LDA run on TiNiGeSi [Pmn2_1, orthorhombic] finished: density of electronic states g(E) within roughly 0.2 eV on either side of the Fermi level = 0.328 states/eV per atom
PBEsol run on MnFe2Pd4Ni5 [Pmm2, orthorhombic], +1% biaxial strain in the (001) plane finished: unit-cell edge length a = 3.670 Å, unit cell dimension b = 3.708 Å, lattice constant c = 10.93 Å, theoretical density = 9.895 g/cm³, mean NN distance = 2.558 Å, minimum first-shell coordination distance d_min of Ni = 2.521 Å
HSE06@PBE run on ordered In0.5Ga1.5O3 [R3, rhombohedral], -2.25% uniaxial strain along [0001], other dimensions held finished: theoretical band gap = 3.95 eV [observed: In0.5Ga1.5O3 (alloy, monoclinic beta-Ga2O3 type (dominant), C2/m): band gap 4.55 eV (film)]
PBE run on Hg2Zn2S3Se [Pm], on the lattice of Cd2Zn2S3Se finished: mean NN distance = 2.433 Å, ⟨dNN⟩ (Hg site, 4-fold coordination) = 2.579 Å
PET-OMat-S (machine-learned potential) run on NaAuF4 [I4/mcm, tetragonal], +2% biaxial strain in the (110) plane finished: cell volume per atom = 15.3 Å³ per atom [observed: unstrained NaAuF4 (I4/mcm): volume 13.90 Å³/atom (diffraction)]
PBE+D3 run on Hg3STe2 [P3m1], +1.5% uniaxial strain along [0001] finished: strain-induced change in total energy = 1.109 meV per atom, σ_uniaxial (tensile > 0) = 0.747 GPa
r2SCAN run on Li5NCl2 [R-3m, rhombohedral], +0.75% uniaxial strain along [1-100] finished: static dielectric constant = 9.9
PBEsol run on ordered CoGa0.5Al0.5 [P4/mmm, tetragonal], +2% uniaxial strain along [110] finished: ⟨ε⊥⟩ = -0.486 %
PET-OMat-S (machine-learned potential) run on Ag3Pd3GaSb [R3m, rhombohedral] finished: formation energy per atom = -0.14 eV per atom
PBE+rVV10L run on AuNaTe4 [P2/c, monoclinic] (remark: doubtful: it includes the strain energy of another functional's geometry) finished: formation energy per atom = -0.22 eV per atom
PBEsol run on KHgSb [P6_3/mmc, hexagonal] (remark: doubtful) finished: GH = 15.37 GPa, E_Hill = 38.15 GPa, elastic stiffness coefficient c11 = 80.66 GPa, elastic stiffness coefficient c12 = 33.17 GPa, elastic stiffness coefficient c13 = 8.12 GPa, elastic stiffness coefficient c33 = 20.49 GPa
PBEsol run on AlNbO4 [Pnc2, orthorhombic], -0.75% biaxial strain in the (100) plane finished: cell volume per atom = 10.0 Å³ per atom
PBE+D3(BJ) run on ordered In0.5Ga0.5Se0.5Te0.5 [P-6m2, hexagonal], +2.4% uniaxial strain along [11-20] finished: strain-induced change in total energy = 2.709 meV per atom, σ_uniaxial (tensile > 0) = 1.272 GPa
HSE06 run on CaCdZnS3 [P3m1, trigonal], -1% biaxial strain in the (0001) plane finished: theoretical minimum vertical band gap = 2.426 eV
PBEsol run on PbCdTe2 [Cm, monoclinic] finished: formation energy per atom = -0.23 eV per atom
r2SCAN run on In3TeSeS, sheet finished: theoretical minimum vertical band gap = 1.960 eV